First-principles data

TiZrCN (R3m, no. 160)
functional: DFT (r2SCAN)
V/N: 11.2 A^3/atom

Li2HgSnS2Te2 (Fmm2, no. 42)
functional: PET-OMAD-S+D3(BJ) (machine-learned potential)
V/N: 25.3 A^3/atom

AgCuZnSnSe4 (P1, no. 1)
functional: hybrid DFT (HSE06)
V/N: 25.0 A^3/atom

Pt-Pd-Fe compound Pt2PdFe9 (P4/mmm, no. 123)
functional: EAM (force field)
V/N: 12.2 A^3/atom

Hf2N2Se (P63/mmc, no. 194), biaxially strained by +0.8% in the (0001) plane
functional: PET-OMat-S (machine-learned potential)
V/N: 15.2 A^3/atom

Zr3AlC (Pm-3m), +0.5% biaxial strain in the (001) plane
functional: DFT (PBEsol)
V/N: 18.1 A^3/atom

ilmenite ZnSnO3, external pressure of 10 GPa
functional: hybrid DFT (HSE06)
V/N: 10.9 A^3/atom

NpF3 (P63/m)
functional: DFT (PBEsol)
V/N: 15.5 A^3/atom

Rh4Ir6NiRu (P-1)
functional: DFT (PBEsol)
V/N: 13.6 A^3/atom

In3AsS3 (Cm, no. 8), biaxially strained by -1.5% in the (010) plane
functional: MACE-MPA-0 (machine-learned potential)
V/N: 28.4 A^3/atom

χ-WCo3, biaxially strained by -1.2% in the (0001) plane
functional: EAM (force field)
V/N: 11.9 A^3/atom
experiment: unstrained WCo3 (P63/mmc): volume = 11.69 Å³/atom (diffraction)

Au4Zn2Al (I4/mmm), +1.6% biaxial strain in the (001) plane
functional: DFT (r2SCAN)
V/N: 17.1 A^3/atom

Co-Pt compound CoPt7 (I4/mmm, no. 139)
functional: DFT (PBEsol)
V/N: 14.5 A^3/atom

rock-salt MgS (Fm-3m, no. 225)
functional: MACE-MPA-0 (machine-learned potential)
V/N: 17.7 A^3/atom
experiment: volume = 17.61 Å³/atom (diffraction)

Zr2Hf2S7Se (Cm, no. 8), external pressure of 4 GPa
functional: DFT (PBEsol)
V/N: 21.1 A^3/atom

Fe-Ru-Al compound FeRu3Al12 (Amm2, no. 38), biaxially strained by -1.5% in the (001) plane
functional: DFT (PBEsol)
V/N: 16.3 A^3/atom

Sn2PSe2 (R-3m, no. 166), uniaxial strain ∥ [11-20]: -1.6%
functional: rev-vdW-DF2
V/N: 24.4 A^3/atom

beryllium cadmium telluride BeCd4Te5 (I-4, no. 82)
functional: PET-MAD-S 1.6 (machine-learned potential)
V/N: 32.1 A^3/atom

Sr3SiO (Pnma), +2.4% biaxial strain in the (001) plane
functional: DFT (PBEsol)
V/N: 25.7 A^3/atom
experiment: unstrained Sr3SiO (Pnma): volume = 25.54 Å³/atom (diffraction)

strontium hafnium nickel oxide Sr2HfNiO6 (P4/mmm, no. 123), 33% unlike-species pairs, P4/mmm ordering
functional: MACE-MPA-0 (machine-learned potential)
V/N: 13.0 A^3/atom

Ti-Ta-Cu compound Ti2TaCu6 (P6/mmm, no. 191)
functional: SCAN+rVV10
V/N: 12.9 A^3/atom

hafnium titanium tungsten carbide Hf2TiWC4 (C2/m, no. 12)
functional: SevenNet-0 (machine-learned potential)
V/N: 11.4 A^3/atom

Ga6AlN3As4 (Imm2, no. 44)
functional: vdW-DF2
V/N: 19.3 A^3/atom

RhCu5 (Cmmm)
functional: DFT (PBEsol)
V/N: 11.8 A^3/atom